SmGaSb2 (C2221): calculated and measured properties

### Volume
| source | value | notes |
|---|---|---|
| r²SCAN+rVV10 | 25.81 Å³/atom | calculated |
| DFT-r2SCAN | 26.25 Å³/atom | calculated |
| the learned potential PET-OMat, at its own relaxed structure and not DFT's | 26.62 Å³/atom | calculated |
| experiment | 25.77 Å³/atom | 295 K, diffraction |

### Density
| source | value | notes |
|---|---|---|
| DFT-r2SCAN | 7.33 g/cm³ | calculated |
| r²SCAN+rVV10 | 7.46 g/cm³ | calculated |
| experiment | 7.467 g/cm³ | orthorhombic, single crystal, calculated from lattice parameters, X-ray |